1. Cr2ZrTiN4 (Pmm2): PBEsol maximum distance from N to its first-shell neighbors 2.208 Å
2. BaPbZr<sub>2</sub>O<sub>6</sub> (P4/mmm), uniaxial strain ∥ [110]: -3%: revPBE mean atomic volume 15.0 Å3/atom
3. GaAlO<sub>3</sub> (R32), under biaxial strain of +2% in the (0001) plane, other dimensions fixed: PBEsol computed direct gap E<sub>g</sub>,dir 3.659 eV; vs measured: GaAlO3 (alloy, R-3c): band gap 6.45 eV (film, XPS energy-loss onset)
4. Zn<sub>6</sub>Se<sub>5</sub>Te (R3): Stillinger-Weber (force field) single-crystal elastic constant C44 29.12 GPa
5. Al<sub>5</sub>InWO<sub>12</sub> (P1), +0.5% equibiaxial strain in (001): PET-OMat-S (machine-learned potential) ΔE vs. the undeformed cell 0.367 meV per atom, mean in-plane normal stress in the tension-positive convention 1.164 GPa
6. MnWO4 (Cmmm), no spin: revPBE (remark: doubtful: it includes the strain energy of another functional's geometry) energy difference ΔE with respect to the ferromagnetically initialised state 1420 meV per Mn atom
7. ordered Cd<sub>0.5</sub>Hg<sub>0.5</sub>S<sub>0.5</sub>Te<sub>0.5</sub> (R3m): PBE mean atomic volume 31.4 Å3/atom
8. trigonal Te (P3<sub>2</sub>21), +0.8% equibiaxial strain in (0001): PET-MAD-S 1.6+D3(BJ) (machine-learned potential) (remark: without LO-TO splitting) highest-frequency Γ mode without LO–TO splitting 137 1/cm; vs measured: unstrained Te (trigonal, P3121): highest zone-centre phonon 140 cm⁻¹ (300 K, Raman scattering)
9. ordered Cd<sub>0.5</sub>Mg<sub>0.5</sub>S (P3m1): HSE06@PBE computed direct gap E<sub>g</sub>,dir 2.830 eV
10. ZrIr6Ge3Si3 (P-6m2): PET-OMat-S (machine-learned potential) (remark: without LO-TO splitting) highest-frequency Γ mode without LO–TO splitting 411 1/cm
11. Ca<sub>2</sub>CdCuS<sub>4</sub> (P4/mmm): PET-OMAD-S (machine-learned potential) lowest q = 0 optical phonon frequency ν<sub>opt</sub> (minus sign if imaginary) -108.3 1/cm
12. KMgP (P4/nmm), -4.5% biaxial strain in the (110) plane: PBEsol (remark: without LO-TO splitting) highest-frequency Γ mode without LO–TO splitting 355 1/cm
13. GaAlSb2 (P3m1), -1% biaxial strain in the (11-20) plane: PBEsol unit cell dimension a 4.304 Å, unit-cell edge length c 7.060 Å, density 4.947 g/cm³, mean NN distance 2.639 Å, shortest Ga nearest-neighbour distance 2.637 Å, maximum distance from Ga to its first-shell neighbors 2.647 Å
14. GeBiSbS<sub>4</sub>, atomically thin sheet: PBEsol mean NN distance 2.653 Å, thickness between the outermost atoms 9.871 Å, unit cell dimension a 3.850 Å, mean first-shell distance at the S site 2.776 Å
15. NiSi<sub>2</sub> (Fm-3m): optB88-vdW B<sub>0</sub> 132 GPa
16. SnSTe, atomically thin sheet: rev-vdW-DF2 D(E) averaged from about 0.2 eV below to about 0.2 eV above E<sub>F</sub> 0.687 states/eV per atom
17. ordered Hf<sub>0.5</sub>Zr<sub>0.5</sub>O<sub>2</sub> (Pc): rSCAN (remark: doubtful: it includes the strain energy of another functional's geometry) formation enthalpy -3.86 eV per atom
18. GeSi2 (C2/c): LDA (remark: doubtful) CBM effective mass 0.27 m0
19. MgMnZnN3 (Cc), spins alternating (001) planes: optB88-vdW (remark: doubtful: it includes the strain energy of another functional's geometry) energy difference ΔE with respect to the ferromagnetically initialised state 19.02 meV per Mn atom
20. Sn<sub>3</sub>As<sub>4</sub> (I-43d), under an applied pressure of 20 GPa: PBEsol unit cell dimension a 8.021 Å, density 8.440 g/cm³, mean NN distance 2.696 Å, average As-site bond length (3 nearest neighbors) 2.696 Å
21. La<sub>2</sub>Mn<sub>2</sub>O<sub>7</sub> (Fd-3m): PBEsol mean atomic volume 12.0 Å3/atom
22. half-Heusler MgAuSn (F-43m): PBE formation enthalpy -0.46 eV per atom
23. LaBiCr<sub>2</sub>O<sub>6</sub> (R3), under an applied pressure of 5 GPa: r²SCAN CBM effective mass 0.47 m0
24. NaPb (P4/mmm): r²SCAN (remark: without LO-TO splitting) highest-frequency Γ mode without LO–TO splitting 161 1/cm
25. MgZn<sub>3</sub>SnO<sub>6</sub> (R3m), uniaxial strain ∥ [1-100]: -0.5%: PBE strain averaged over the two transverse directions 0.198 %
26. ordered Cs<sub>0.5</sub>Rb<sub>0.5</sub>CdF<sub>3</sub> (Fm-3m), uniaxial strain ∥ [111]: +1%: PW91 mean atomic volume 18.6 Å3/atom
27. ordered Hf<sub>0.75</sub>Zr<sub>0.25</sub>O<sub>2</sub> (Pmm2), +0.8% equibiaxial strain in (100): PBEsol (remark: doubtful) harmonic average of the effective mass of holes over crystal directions 1.181 m0
28. SrCaCu2O4 (I4/mmm), +1% biaxial strain in the (001) plane: CHGNet 0.3.0 (machine-learned potential) ΔE vs. the undeformed cell 2.530 meV per atom, mean in-plane normal stress in the tension-positive convention 3.172 GPa
29. CdZnO2 (Pmc21), +3% uniaxial strain along [001], other dimensions held: B3LYP computed direct gap E<sub>g</sub>,dir 1.842 eV
30. K4MnNi3F12 (R-3m): PBE+U magnetization M 0.05 Bohr magnetons per atom
31. Sn5Ge3 (Cm), Cm order with 75% unlike pairs: r²SCAN D(E) averaged from about 0.2 eV below to about 0.2 eV above E<sub>F</sub> 0.037 states/eV per atom
32. ZrS<sub>2</sub>, atomically thin sheet, +0.75% in-plane biaxial strain: r²SCAN mean NN distance 2.576 Å, thickness between the outermost atoms 2.847 Å, shortest Zr nearest-neighbour distance 2.576 Å, maximum distance from Zr to its first-shell neighbors 2.576 Å